crystal & space group & case & method & remark & result & experiment \\
\hline
MgCd₂Zn₅Te₈ & P3m1 & - & r2SCAN & - & V/N 30.8 Å³/atom & - \\
ZnS & P63mc & - & HSE06 & - & lattice parameter along the a axis 3.836 Å; c-axis lattice parameter 50.13 Å; mass per unit volume 4.053 g/cm3; mean nearest-neighbor separation 2.349 Å; minimum distance from Zn to its nearest neighbors 2.349 Å; longest Zn–X distance (X = first-shell neighbor) 2.352 Å & a = 3.82, c = 50.08 Å (16-layer polytype, diffraction); ZnS (β, hexagonal 6mm, P63mc): density = 4.1 g/cm³ (single crystal) \\
Mg₂ZnN₂ & C2/m & - & PBEsol & - & lowest Γ-point phonon frequency excluding acoustic modes (imaginary reported as negative) 106.9 1/cm & - \\
AcLu₃O₆ & Cm & - & PBEsol & - & formation enthalpy -3.46 eV atom⁻¹ & - \\
TiSiO₄ & Cmmm & - & PET-OMAD-S (machine-learned potential) & - & G_H 145.1 GPa; modulus of elasticity (Hill average) 363.9 GPa; polycrystalline Poisson's ratio ν (Hill average) 0.254; speed of sound (longitudinal, polycrystalline) 10.16 km s⁻¹; v_t (polycrystal) 5.834 km s⁻¹; elastic Debye temperature θ_D 924.5 K & - \\
CClN & Pmmn & at 6 GPa & HISS & - & calculated band gap E_g 6.91 eV & - \\
NbMoRuC & P-6m2 & - & PBEsol & - & K_0 277 GPa & - \\
Pd2Ga3 & P-3m1 & on the lattice of Pd2Al3 & HSE12s & without LO-TO splitting & maximum zone-center phonon frequency (no LO-TO splitting) 228 1/cm & - \\